First-principles data

| Compound | Space group | Functional | Theoretical E$_g$ (direct) [eV] | Theoretical electronic band gap E$_g$ with SOC included [eV] | expt. |
|---|---|---|---|---|---|
| MoSi$_2$P$_4$ | R3m | HSE06 | 0.95 | 0.83 | - |
| Ga$_2$Mg$_5$Se$_8$ | P2 | HSE06 | 2.66 | 2.56 | - |
| TaY$_3$O$_7$ | Cmcm | HSE06 | 5.27 | 5.07 | - |
| Ba2ZnTeO6 | Fm-3m | HSE06 | 2.71 | 2.71 | Ba2ZnTeO6 (12-layer polytype, R-3m): band gap = 3.52 eV (powder, UV-visible absorption) |